{"compound": "ZnInF5", "space_group": "C2/c, monoclinic", "method": "r²SCAN+rVV10", "remark": "doubtful: it includes the strain energy of another functional's geometry", "energy of formation [eV/atom]": -2.71}
{"compound": "CdHg2Zn2Se5", "space_group": "I-4m2, tetragonal", "system": "under biaxial strain of +1% in the (001) plane", "method": "CAM-B3LYP", "calculated band gap [eV]": 3.22}
{"compound": "Ga4NP2As", "space_group": "Pmm2, orthorhombic", "method": "GFN1-xTB (tight binding)", "highest zone-centre vibration of the computed cell [cm⁻¹]": 375.4}
{"compound": "HgCdC4N4S4", "space_group": "I-4, tetragonal", "system": "uniaxial [100] strain of -3%", "method": "r2SCAN meta-GGA", "volume [Å³/atom]": 20.4}
{"compound": "RbRhS2", "space_group": "R-3m", "method": "PET-MAD-S 1.6 (machine-learned potential)", "volume [Å³/atom]": 21.0}
{"compound": "SbB3N4", "space_group": "P-4m2, tetragonal", "method": "GFN1-xTB (tight binding)", "volume [Å³/atom]": 8.1}
{"compound": "CaCd2ZnS4", "space_group": "R3m, rhombohedral", "method": "DFT-LDA", "lowest optical phonon at the zone centre (negative if imaginary) [cm⁻¹]": 17.98}
{"compound": "RaAuOF", "space_group": "P4/nmm, tetragonal", "method": "r2SCAN meta-GGA", "remark": "without LO-TO splitting", "top optical phonon [cm-1]": 340}
{"compound": "Pd7Zn", "space_group": "Fm-3m, cubic", "method": "r2SCAN meta-GGA", "volume [Å³/atom]": 14.7}
{"compound": "MgIn2Se4", "space_group": "I-42m", "method": "GAM", "lowest optical phonon at the zone centre (negative if imaginary) [cm⁻¹]": 64.32}
{"compound": "TiSi4C5", "space_group": "I-4m2, tetragonal", "method": "DFT (PBEsol)", "remark": "doubtful", "mean electron mass [m_e]": 1.42}
{"compound": "Pd2AgGa", "space_group": "P4/mmm, tetragonal", "method": "r2SCAN meta-GGA", "density of states within about 0.2 eV of the Fermi level [states/eV per atom]": 0.283, "mean Fermi velocity [10⁵ m/s]": 8.916, "Drude plasma energy (mean over directions) [eV]": 6.762, "Drude plasma energy (in the basal plane) [eV]": 6.218, "Drude plasma energy (along c) [eV]": 7.736, "resistivity times mean free path, ρλ (mean over directions) [10⁻¹⁶ Ω m²]": 11.18}
{"compound": "HfTiTe6", "space_group": "Pm, monoclinic", "method": "r²SCAN+D3(BJ)", "energy of formation [eV/atom]": -0.66}
{"compound": "MgY2GeO6", "space_group": "R-3, rhombohedral", "method": "PET-OMat-S (machine-learned potential)", "shear modulus (Hill average) [GPa]": 68.20, "Young's modulus (Hill average) [GPa]": 172.7, "elastic constant C11 [GPa]": 263.2, "elastic constant C12 [GPa]": 108.5, "elastic constant C13 [GPa]": 41.29, "elastic constant C33 [GPa]": 219.3}
{"compound": "Pb2Zn2SeSTe2", "space_group": "Pm, monoclinic", "method": "r2SCAN meta-GGA", "lowest optical phonon at the zone centre (negative if imaginary) [cm⁻¹]": 34.99}
{"compound": "TiHfS3Se", "space_group": "P3m1, trigonal", "method": "PBEsol+DMFT", "largest lasting moment of a d shell in the paramagnet [μB]": 0.025, "largest instantaneous moment of a d shell [μB]": 1.443}
{"compound": "K2Cu2SSe", "space_group": "Amm2, orthorhombic", "method": "DFT (PBEsol)", "volume [Å³/atom]": 28.0}
{"compound": "Ba2AgCu", "space_group": "P4/mmm", "method": "DFT (PBEsol)", "remark": "without LO-TO splitting", "top optical phonon [cm-1]": 99}
{"compound": "Cs2SICl3Br2", "space_group": "Fmm2", "method": "HISS+SOC", "remark": "doubtful: it includes the strain energy of another functional's geometry", "energy of mixing from Cs2SCl4Br2 and Cs2SI4Br2 in the I4/mmm structure [meV/atom]": 13.61}
{"compound": "SrCaAgBi", "space_group": "F-43m, cubic", "method": "DFT (PBEsol)", "longitudinal speed of sound in a polycrystal [km/s]": 3.299, "transverse speed of sound in a polycrystal [km/s]": 1.899, "elastic Debye temperature [K]": 204.4}
{"compound": "InAlGa2Se6", "space_group": "Cm", "method": "r2SCAN meta-GGA", "lowest optical phonon at the zone centre (negative if imaginary) [cm⁻¹]": 52.76}
{"compound": "PtAu", "space_group": "R-3m, rhombohedral", "method": "MACE-MPA-0 (machine-learned potential)", "volume [Å³/atom]": 16.7}
{"compound": "Zn2SSe", "space_group": "P-4m2, tetragonal", "method": "r²SCAN0", "calculated band gap [eV]": 3.65}
{"compound": "Ti2Sn", "space_group": "I4/mmm, tetragonal", "method": "DFT (PBEsol)", "volume [Å³/atom]": 17.8, "experimental value": "Ti2Sn (P63/mmc): volume 17.81 Å³/atom (diffraction)"}